With DFT-PBE, we obtain for Mg3N2O8 [No. 14] an incompressibility of 70 GPa.

With PET-OMat-S (machine-learned potential), we obtain for ordered In0.5Al0.5P [No. 115] an incompressibility of 71 GPa.

With PET-OMat-S (machine-learned potential), we obtain for Sr2FeTeO6 [No. 225] an incompressibility of 119 GPa.

Calculations on In6AlAs7 [No. 119] with SevenNet-0 (machine-learned potential) yield an incompressibility of 44 GPa.

Calculations on Co5Ni3SiGe3 [P3m1] with PET-OMat-S (machine-learned potential) yield an incompressibility of 165 GPa.

Calculations on HgTe [F-43m] with PET-OMat-S (machine-learned potential) yield an incompressibility of 36 GPa. In the lab, HgTe (F-43m) shows a bulk modulus of 42.3 GPa (zincblende).

With PET-OMat-S (machine-learned potential), we obtain for Cs4RhAuC4 [No. 164] an incompressibility of 30 GPa.

Calculations on MoP [I41md] (on the lattice of TaP) with DFT-PBEsol yield an incompressibility of 159 GPa. When MoP (WC-type hexagonal, P-6m2) is measured, the bulk modulus is 213 GPa (powder, 300 K, high-pressure synchrotron XRD).

With DFT-PBE, we obtain for ScGaN2 [P3m1] an incompressibility of 145 GPa.

With PET-OMat-S (machine-learned potential), we obtain for TlLuTe2 [No. 166] (in the unit cell of TlSbTe2) an incompressibility of 29 GPa.

Calculations on ordered Ga0.8Al0.2N [No. 160] with PET-MAD-S 1.6 (machine-learned potential) yield an incompressibility of 193 GPa.

With PET-OMat-S (machine-learned potential), we obtain for ordered Ti0.5Zr0.5N [No. 123] an incompressibility of 255 GPa.

With EAM (force field), we obtain for Fe2Co3Ni3 [No. 99] an incompressibility of 160 GPa.

With EAM (force field), we obtain for Fe2PtPdNi8 [No. 10] an incompressibility of 174 GPa.

Calculations on Na5AuSb2 [No. 166] with MACE-MPA-0 (machine-learned potential) yield an incompressibility of 24 GPa.

Calculations on cubic magnesium germanide with DFT (LDA) yield an incompressibility of 56 GPa. Experiment gives it a bulk modulus of 54.6 GPa (single crystal, from measured single-crystal elastic constants).

Calculations on NiAuCu2Sn4 [P3m1] with DFT-PBE yield an incompressibility of 89 GPa.

With GFN1-xTB (tight binding), we obtain for Ge7Si [P3m1] an incompressibility of 69 GPa.

With revPBE, we obtain for cubic BaSnO3 [Pm-3m] an incompressibility of 116 GPa. In the lab, it shows a bulk modulus of 176 GPa (cubic perovskite, powder, 300 K, high-pressure synchrotron x-ray diffraction).

With PET-OMat-S (machine-learned potential), we obtain for PtCuAl3 [No. 156] an incompressibility of 122 GPa.

Calculations on Sr2PbTiO6 [No. 123] with DFT-PBE yield an incompressibility of 133 GPa.

With PET-MAD-S 1.6 (machine-learned potential), we obtain for NbN [Fm-3m] an incompressibility of 251 GPa. As measured, NbN (Fm-3m) has a bulk modulus of 348 GPa.

With DFT-PBEsol, we obtain for CuAu-I ordered In0.5Ga0.5As an incompressibility of 62 GPa.

With DFT-PBE, we obtain for Zr2Co2AsSb [No. 160] an incompressibility of 142 GPa.